First-principles data

Q: What does TASK give for Ni3AgCuGa3 (Pmm2) (at 12 GPa)?
A: The calculated E_gap is 0.00 eV.

Q: What does PET-OMat-S (machine-learned potential) give for CdSiO3 (R-3)?
A: The volume per atom is 10.8 Å³ per atom.
Experiment gives CdSiO3 (P21/c) a volume of 12.62 Å³/atom (293 K, diffraction).

Task: estimate the r²SCAN result for InCa₂ (I4/mmm, tetragonal).
Answer: volume per atom 33.3 Å³ per atom
When InCa2 (Pnma) is measured, the volume is 32.53 Å³/atom (diffraction).

Task: estimate the N12-SX result for SnCuSb₂ (I4̄2d, tetragonal).
Answer: calculated E_gap 0.00 eV